Calculations on InSnSe3 (P-31m) with r2SCAN+rVV10 yield a B_0 of 30 GPa.

With r²SCAN, we obtain for Ca3PdGe3 (Cmcm) a B_0 of 63 GPa.

With r2SCAN+rVV10, we obtain for tetragonal AlGaSb2 (No. 122) a B_0 of 57 GPa.

With r2SCAN+rVV10, we obtain for aragonite CaCO3 (Pnma) a B_0 of 82 GPa. When CaCO3 (Pnma) is measured, the bulk modulus is 65.4 GPa (aragonite, powder, 298 K, high-pressure synchrotron X-ray diffraction).

Calculations on cubic GeTa (No. 198) with DFT-LDA yield a B_0 of 199 GPa.

Calculations on cubic PS3Sc4 (No. 221) with r²SCAN yield a B_0 of 107 GPa.

Calculations on orthorhombic BaRh2Zn3 (No. 63) with r2SCAN+rVV10 yield a B_0 of 89 GPa.

Calculations on orthorhombic NbTa (No. 65) with r²SCAN yield a B_0 of 189 GPa.

Calculations on tetragonal F2OSb4Sr8 (No. 139) with r2SCAN+rVV10 yield a B_0 of 47 GPa.

With r²SCAN, we obtain for NiAg40Au15 (P1) a B_0 of 116 GPa.

With r2SCAN+U+rVV10, we obtain for triclinic As10Br8Mn7O18 (No. 2) a B_0 of 26 GPa.

With r2SCAN+rVV10, we obtain for tetragonal La4Sb3Te (No. 139) a B_0 of 59 GPa.

Calculations on cubic CaRh4Y (No. 216) with r²SCAN yield a B_0 of 153 GPa.

Calculations on orthorhombic Br4CaK2 (No. 55) with r2SCAN+rVV10 yield a B_0 of 19 GPa.

With GGA-PBEsol, we obtain for tetragonal Pd5Ti3 (No. 123) a B_0 of 184 GPa.

With r2SCAN+rVV10, we obtain for Cu2CdSn3S8 (R-3m) a B_0 of 57 GPa.

Calculations on hexagonal BiIn2 (No. 194) with r2SCAN+rVV10 yield a B_0 of 45 GPa.

Calculations on cubic InP (No. 216) with r²SCAN yield a B_0 of 68 GPa. When it is measured, the bulk modulus is 71 GPa (from measured elastic constants).

Calculations on hexagonal Mn2Si (No. 194) with r²SCAN yield a B_0 of 153 GPa.

With r²SCAN, we obtain for InNbO4 (P2/c) a B_0 of 182 GPa. As measured, it has a bulk modulus of 179 GPa (powder, synchrotron X-ray diffraction under pressure).

Calculations on trigonal Mn2Sb2Sr (No. 164) with r2SCAN+rVV10 yield a B_0 of 46 GPa.

Calculations on Ca3AuN (Pm-3m) with r2SCAN+rVV10 yield a B_0 of 62 GPa.

Calculations on orthorhombic Cl2FTm (No. 71) with r2SCAN+rVV10 yield a B_0 of 30 GPa.

With r2SCAN+rVV10, we obtain for monoclinic GeTe3Y (No. 12) a B_0 of 30 GPa.

Calculations on Ga7Ti8RuF48 (P-1) with r2SCAN+U yield a B_0 of 29 GPa.

With r2SCAN+rVV10, we obtain for Ga4Se3 (Pnnm) a B_0 of 37 GPa.

With r²SCAN, we obtain for tetragonal Ho5Tl3 (No. 140) a B_0 of 61 GPa.

Calculations on orthorhombic Cr3Si3V2 (No. 72) with r²SCAN yield a B_0 of 121 GPa.

With r²SCAN, we obtain for Sm3BiO6 (R-3) a B_0 of 136 GPa.

Calculations on SrAcIn4Bi4 (P-3m1) with r2SCAN+rVV10 yield a B_0 of 33 GPa.

Calculations on CsCl-type ScZn with r2SCAN+rVV10 yield a B_0 of 85 GPa.

With r²SCAN, we obtain for cubic Ga2IrLi (No. 225) a B_0 of 142 GPa.